First-principles data

YLuO₃ [P-3m1] by GGA-PBEsol (remark: without LO-TO splitting) -> highest-frequency Γ mode without LO–TO splitting 558 cm-1
LiInC₁₂ [P6/mmm] by MACE-MPA-0 (machine-learned potential) (remark: doubtful: it relaxed to a cell whose proportions differ from the given one's by over 8%; without LO-TO splitting) -> highest-frequency Γ mode without LO–TO splitting 1400 cm-1
In₄Se₃S [Pm] by SevenNet-l3i5+D3(BJ) (machine-learned potential) (remark: without LO-TO splitting) -> highest-frequency Γ mode without LO–TO splitting 262 cm-1
CuPt-ordered Ga₂PAs, at the lattice parameters of Al₂PAs by MACE-MPA-0 (machine-learned potential) (remark: without LO-TO splitting) -> highest-frequency Γ mode without LO–TO splitting 340 cm-1
GaAlAs₂ [P3m1], ε_biax = +2% in the (0001) plane, all other strains zero by SevenNet-0+D3(BJ) (machine-learned potential) (remark: without LO-TO splitting) -> highest-frequency Γ mode without LO–TO splitting 293 cm-1
CsRbCl₂ [P4/mmm], +2% biaxial strain parallel to (001) by GGA-PBE (remark: without LO-TO splitting) -> highest-frequency Γ mode without LO–TO splitting 138 cm-1
NaBiSn₂O₆ [P4mm], at the lattice parameters of NaBiTi₂O₆ by GGA-PBE (remark: without LO-TO splitting) -> highest-frequency Γ mode without LO–TO splitting 831 cm-1
Cr₃Re [P4/mmm] by GGA-PBEsol (remark: without LO-TO splitting) -> highest-frequency Γ mode without LO–TO splitting 331 cm-1
GaAlP₂ [P-4m2] by GGA-PBEsol (remark: without LO-TO splitting) -> highest-frequency Γ mode without LO–TO splitting 434 cm-1
Y₂GeHfO₇ [Cm] by r2SCAN meta-GGA (remark: without LO-TO splitting) -> highest-frequency Γ mode without LO–TO splitting 902 cm-1
delta′-NbN [P63/mmc] by GGA-PBE (remark: without LO-TO splitting) -> highest-frequency Γ mode without LO–TO splitting 636 cm-1
Al₃InN₄ [Pm-3m], pressure: 9 GPa by DFT-LDA (remark: without LO-TO splitting) -> highest-frequency Γ mode without LO–TO splitting 794 cm-1
Li₅Cl₄Br [I4/mmm], pressure: 12 GPa by PET-OMAD-S (machine-learned potential) (remark: without LO-TO splitting) -> highest-frequency Γ mode without LO–TO splitting 468 cm-1; vs measured: LiBr0.2Cl0.8 (alloy, Fm-3m): highest zone-centre phonon 189 cm⁻¹ (film, 295 K, far-infrared transmission minimum)
ZrNF [F-43m], -1% uniaxial strain parallel to [001] by GGA-PBEsol (remark: without LO-TO splitting) -> highest-frequency Γ mode without LO–TO splitting 538 cm-1
SiGe [P3m1], -2% uniaxial strain parallel to [0001] by Tersoff (force field) (remark: without LO-TO splitting) -> highest-frequency Γ mode without LO–TO splitting 519 cm-1; vs measured: Si0.5Ge0.5 (diamond-type random alloy, Fd-3m): highest zone-centre phonon 490 cm⁻¹ (film, 300 K, Raman scattering)
2H-CuInO₂, +1.2% [11-20]/[0001] shear strain by vdW-DF-cx (remark: without LO-TO splitting) -> highest-frequency Γ mode without LO–TO splitting 694 cm-1; vs measured: unstrained CuInO2 (3-layer polytype, R-3m): highest zone-centre phonon 678 cm⁻¹ (powder, Raman)
K₂NCl [P-6m2] by PET-MAD-S 1.6 (machine-learned potential) (remark: without LO-TO splitting) -> highest-frequency Γ mode without LO–TO splitting 1515 cm-1
YPaO₄ [I4₁/amd], +4.5% biaxial strain parallel to (001) by GGA-PBEsol (remark: without LO-TO splitting) -> highest-frequency Γ mode without LO–TO splitting 626 cm-1
CdHg₃Te₄ [P-4m2] by Stillinger-Weber (force field) (remark: without LO-TO splitting) -> highest-frequency Γ mode without LO–TO splitting 193 cm-1
TaVS5 [Pm] by PET-OMAD-S (machine-learned potential) (remark: without LO-TO splitting) -> highest-frequency Γ mode without LO–TO splitting 421 cm-1
AgCuBr₂ [R-3m] by PET-OMat-S (machine-learned potential) (remark: without LO-TO splitting) -> highest-frequency Γ mode without LO–TO splitting 132 cm-1
B2 NbRu, at the lattice parameters of HfRu by DFT-LDA (remark: doubtful; without LO-TO splitting) -> highest-frequency Γ mode without LO–TO splitting 88 cm-1
CdZn3O4 [Cm] by MACE-MPA-0 (machine-learned potential) (remark: without LO-TO splitting) -> highest-frequency Γ mode without LO–TO splitting 507 cm-1
CdI2-type HfS₂, uniaxial [11-20] strain of +2%, laterally clamped by PET-OMat-S+D3(BJ) (machine-learned potential) (remark: without LO-TO splitting) -> highest-frequency Γ mode without LO–TO splitting 329 cm-1; vs measured: unstrained HfS2 (P-3m1): highest zone-centre phonon 338 cm⁻¹ (Raman at room temperature)
Ca4Bi2O [I4/mmm] by GGA-PBE (remark: without LO-TO splitting) -> highest-frequency Γ mode without LO–TO splitting 296 cm-1
HfMoN₂ [P-6m2] by PET-OMat-S (machine-learned potential) (remark: without LO-TO splitting) -> highest-frequency Γ mode without LO–TO splitting 565 cm-1
CdHg₃STe₃ [Pmm2] by Stillinger-Weber (force field) (remark: without LO-TO splitting) -> highest-frequency Γ mode without LO–TO splitting 326 cm-1
Pb₃Hg₂S₃Se₂ [R3m] by PET-OMat-S (machine-learned potential) (remark: without LO-TO splitting) -> highest-frequency Γ mode without LO–TO splitting 205 cm-1
NiAl2 [P-3m1], -2.4% uniaxial strain along [0001] by PET-MAD-S 1.6 (machine-learned potential) (remark: without LO-TO splitting) -> highest-frequency Γ mode without LO–TO splitting 393 cm-1
CdHg₅Te₆ [C2] by DFT-LDA (remark: without LO-TO splitting) -> highest-frequency Γ mode without LO–TO splitting 180 cm-1
B1 GaN by GGA-PBE (remark: without LO-TO splitting) -> highest-frequency Γ mode without LO–TO splitting 183 cm-1; vs measured: GaN (F-43m): highest zone-centre phonon 552 cm⁻¹
SrCeO₃ [P3m1] by r2SCAN meta-GGA (remark: without LO-TO splitting) -> highest-frequency Γ mode without LO–TO splitting 518 cm-1